Computed values

Calculations on CuPtLa2C [P4/mmm] with SevenNet-0 (machine-learned potential) yield a shear modulus (Hill average) of 14.50 GPa, a Young's modulus (Hill average) of 40.60 GPa, an elastic constant C11 of 81.89 GPa, an elastic constant C12 of 41.41 GPa, an elastic constant C13 of 50.98 GPa and an elastic constant C33 of 220.6 GPa.

Calculations on RhNi3Ta2 [R-3m] with HSE06 yield an energy of formation of -0.20 eV/atom.

With TM, we obtain for Nb2Ta4Mo3 [P-3m1] a density of states within about 0.2 eV of the Fermi level of 0.917 states/eV per atom.

With HSE06, we obtain for SnSiO4 [I-4] (+3% (001) biaxial strain) a calculated band gap of 5.23 eV.

Calculations on AgCs3O [P63/mmc] with r2SCAN yield a highest zone-centre vibration of the computed cell of 311.6 cm⁻¹.

In the lab, LaIrP (I41md) shows a = 4.149, c = 14.278 Å (X-ray diffraction). Calculations on LaIrP [I41md] with r2SCAN yield a density of 9.707 g/cm³, a mean distance to the nearest neighbour of 2.629 Å, a lattice constant a of 4.165 Å, a lattice constant c of 14.29 Å and a mean distance from the Ir site to its 3 nearest neighbours of 2.393 Å.

Calculations on Hg4STe3 [Amm2] with PET-OMAD-S (machine-learned potential) yield an energy of formation of -0.13 eV/atom.

Calculations on CoSr2O2Cl2 [I4/mmm] with PBEsol yield a density of states within about 0.2 eV of the Fermi level of 0.469 states/eV per atom, a spin polarisation near the Fermi level of -81.40 % and a largest spin moment on one atom of 1.904 μB.

Calculations on GaInMn6C2 [Fm-3m] ([001] axis strained uniaxially by +2%) with PET-OMat-S (machine-learned potential) (remark: without LO-TO splitting) yield a top optical phonon of 661 cm-1.

With LDA, we obtain for Cd4ZnS5 [I-4m2] a hole mass (harmonic mean over directions) of 0.300 m_e.

With GAM, we obtain for Zn2Pd3Mo [P4/mmm] a volume of 15.0 Å³/atom.

With PBEsol, we obtain for CdZnP4 [Pc] (+4.5% shear, axes [010] and [001]) a static permittivity of 11.6.

In experiments on unstrained SnSr3O (perovskite type, Pm-3m), the density is 4.78 g/cm³. With r2SCAN, we obtain for inverse perovskite SnSr3O ([001] axis strained uniaxially by -1.6%) a density of 4.888 g/cm³, a mean distance to the nearest neighbour of 2.769 Å, a shortest distance from O to its first shell of neighbours of 2.532 Å, a longest distance from O to its first shell of neighbours of 2.582 Å and a mean transverse strain of 0.342 %.

Calculations on half-Heusler RhZrSb (+1.5% (110) biaxial strain) with SCAN+rVV10 yield an energy relative to the unstrained cell of 7.689 meV/atom and a mean in-plane stress, positive in tension of 4.046 GPa.

With HISS+SOC, we obtain for Al3W [Pm-3m] (cell parameters taken from TiAl3) a calculated band gap of 0.00 eV.

With SCAN0, we obtain for PbTl2HgBr4 [C2/m] (-0.75% (010) biaxial strain) a calculated band gap of 3.35 eV.

With HSE06, we obtain for LaAcCs2SeS3 [Pm] a density of 4.809 g/cm³, a mean distance to the nearest neighbour of 3.114 Å, a lattice constant a of 7.692 Å, a lattice constant b of 4.442 Å, a lattice constant c of 8.555 Å and a β of the conventional cell of 107.6 °.

In experiments on CaF2 (fluorite, Fm-3m), the highest zone-centre phonon is 320 cm⁻¹ (Raman spectroscopy). Calculations on CaF2 [Pnma] with PET-MAD-S 1.6 (machine-learned potential) (remark: without LO-TO splitting) yield a top optical phonon of 427 cm-1.

Calculations on Al2PtHf6 [P-62m] (at 2 GPa) with PET-MAD-S 1.6 (machine-learned potential) yield a volume of 19.8 Å³/atom.

In the lab, YOF (R-3m) shows a band gap of 7.2 eV (powder). Calculations on rhombohedral YOF [R-3m] with HSE06 yield a calculated band gap of 6.65 eV.

Calculations on Hf3Ca3Sb2P4 [P-1] with HSE06 yield a volume of 23.2 Å³/atom.

In experiments on SrZnO2 (Pnma), the band gap is 3.95 eV (nanostructure, optical absorption edge). With r2SCAN, we obtain for SrZnO2 [R-3m] (+1% biaxial strain in the (10-10) plane) a calculated band gap of 2.77 eV.

Calculations on Sn2Ca4SeO7 [Pm] with PBEsol yield a lowest optical phonon at the zone centre (negative if imaginary) of 75.83 cm⁻¹.

With PBEsol+U+SOC, we obtain for Mn3Ba2As2O2 [I-4m2] a density of states within about 0.2 eV of the Fermi level of 0.075 states/eV per atom, a largest spin moment on one atom of 4.565 μB and a largest orbital moment on one atom, in size of 0.010 μB.